DFT results

corundum vanadium sesquioxide, at a pressure of 15 GPa by LDA -> magnetic moment 0.36 μB/atom
ordered ReSe1.5S0.5, 2D sheet, constrained to the Ta2Se3S lattice by PBE -> magnetic moment 0.04 μB/atom
Fe4Co3Mn (Im-3m, No. 229) by PBEsol -> magnetic moment 2.17 μB/atom
Na6Ti2CrF18 (P321, No. 150) by r²SCAN -> magnetic moment 0.07 μB/atom
PdCrO3 (C2/c, No. 15) by PBE+U -> magnetic moment 0.40 μB/atom
Rb2KFe2F7 (I4/mmm, No. 139) by PBE+U -> magnetic moment 0.00 μB/atom
hcp nickel by LDA -> magnetic moment 0.59 μB/atom [measured: Ni (Fm-3m): saturation moment per atom 0.616 μB]
L12 Fe3Ga, uniaxial ε_[001] = -2.4%, ε_⊥ = 0 by PBE -> magnetic moment 1.73 μB/atom
Mo4GaSe8 (F-43m) by HSE06 -> magnetic moment 0.08 μB/atom
Sc2CoGa8 (P4/mmm, No. 123) by PBE -> magnetic moment 0.00 μB/atom
NiO (Fm-3m) by LDA (remark: not the ground state; doubtful: the cell isn't fully relaxed) -> magnetic moment 0.42 μB/atom
Fe2OSe (Cmmm, No. 65), under biaxial strain of +2% in the (001) plane by r²SCAN -> magnetic moment 0.00 μB/atom
WVO4 (Cmmm, No. 65), uniaxially strained by -3% along [100] by PBEsol -> magnetic moment 0.00 μB/atom
MoCo3 (P-6m2) by r²SCAN -> magnetic moment 1.20 μB/atom
Co2ZrSnH6 (Amm2, No. 38), under biaxial strain of +1.6% in the (001) plane by r²SCAN -> magnetic moment 0.28 μB/atom
MnPdPtNi (Pmmm, No. 47) by PBEsol -> magnetic moment 1.18 μB/atom